{"formula": "LaSb3Te7Se2", "sg": "R3m", "xc": "r²SCAN", "net magnetization [μB/atom]": 0.00}
{"formula": "lithium monoboride (0001) surface", "sg": "R-3m", "xc": "r2SCAN+D4", "E_vac − E_F [eV]": 2.22}
{"formula": "ZnB4N4", "sg": "P-3m1", "xc": "r2SCAN+rVV10", "volume per atom [Å³/atom]": 9.8}
{"formula": "Li2Zn3Ge3O4N4", "sg": "P2221", "case": "temperature: 300", "xc": "Boltzmann equation in PET-MAD, on a structure that the potential relaxed and DFT didn't", "direction-averaged lattice thermal conductivity at 300 K from the phonon BTE with a machine-learning interatomic potential [W/mK]": 21.29, "orientation-averaged phonon thermal conductivity at 300 K excluding phonon-isotope scattering (BTE with MLIP force constants) [W/mK]": 23.38, "average phonon linewidth-to-frequency ratio at 300 K from the Boltzmann transport equation with a machine-learned interatomic potential [%]": 0.62, "coherence fraction κ_C/κ_L at 300 K (MLIP, BTE) [%]": 1.49, "relative contribution of four-phonon processes to the scattering of heat-carrying modes at 300 K, from the Boltzmann transport equation with a machine-learned potential [%]": 3.7, "mean free path above which phonons carry half of the heat at 300 K (Boltzmann transport, machine-learned potential) [nm]": 129.1}
{"formula": "Hf2Zr2C3Cl2", "sg": "P-3m1", "xc": "r2SCAN+D4", "enthalpy of formation [eV atom⁻¹]": -1.46}
{"formula": "CuCrO2", "sg": "R-3m", "case": "temperature: 300", "xc": "Boltzmann equation in r2SCAN+U", "remark": "without scattering by spins", "average κ_lat (r2SCAN+U, 300 K) [W/mK]": 67.0, "lowest directional κ_L at 300 K (r2SCAN+U, phonon BTE) [W/mK]": 62.76, "κ_lat anisotropy ratio (max/min) at 300 K from BTE calculations using r2SCAN with a Hubbard U correction": 1.20, "expt.": "thermal conductivity = 5.5 W/(m K) (polycrystal, 300 K)"}
{"formula": "In3Ga3TeSe5Cl6", "sg": "P1", "xc": "HSE", "calculated energy gap [eV]": 3.33}
{"formula": "alpha-arsenic(III) selenide", "xc": "r2SCAN+rVV10", "effective electron mass m_n* in the direction of lowest mass [m_0]": 0.54, "largest principal value of the conduction-band effective mass tensor [m_0]": 1.67, "CB to CB+1 separation ΔE at the CBM k-point [eV]": 0.44, "minimum energy separation to the next conduction band for states near the CBM [eV]": 0.00, "splitting between the spin-up and spin-down conduction band minima [eV]": 0.00, "m_h* along the lightest direction [m_0]": 0.35, "expt.": "As2Se3 (phase not stated): electron mass = 0.36 m_e"}
{"formula": "Ca2Lu2TaN5 (10-3) surface", "sg": "C2", "xc": "r²SCAN", "surface energy γ [J m⁻²]": 0.97}
{"formula": "Mg3Al13O2", "sg": "P-3m1", "xc": "r²SCAN", "enthalpy of formation [eV atom⁻¹]": -0.62}
{"formula": "Rb5Ge2H4", "sg": "P-1", "xc": "r²SCAN", "rigidity modulus [GPa]": 2, "Young's modulus of elasticity [GPa]": 6}
{"formula": "W2Si3As3S4", "sg": "P-6", "xc": "r2SCAN+rVV10", "density [g/cc]": 5.24, "ΔE vs. competing phases [meV atom⁻¹]": 23, "cohesive energy per atom [eV atom⁻¹]": 4.89}
{"formula": "YZr2Ni3InBi2", "sg": "Imm2", "case": "temperature: 300", "xc": "r2SCAN+rVV10", "r2SCAN BTE lattice thermal conductivity along c at 300 K [W/mK]": 7.55}
{"formula": "HgAl2O4", "sg": "Fd-3m", "xc": "HSE", "calculated minimum direct band gap [eV]": 2.92}
{"formula": "KNa2PO4", "sg": "P-42_1c", "xc": "r²SCAN", "calculated energy gap [eV]": 4.80}
{"formula": "Sc3TaB6", "sg": "Amm2", "xc": "r²SCAN", "enthalpy of formation [eV atom⁻¹]": -0.80}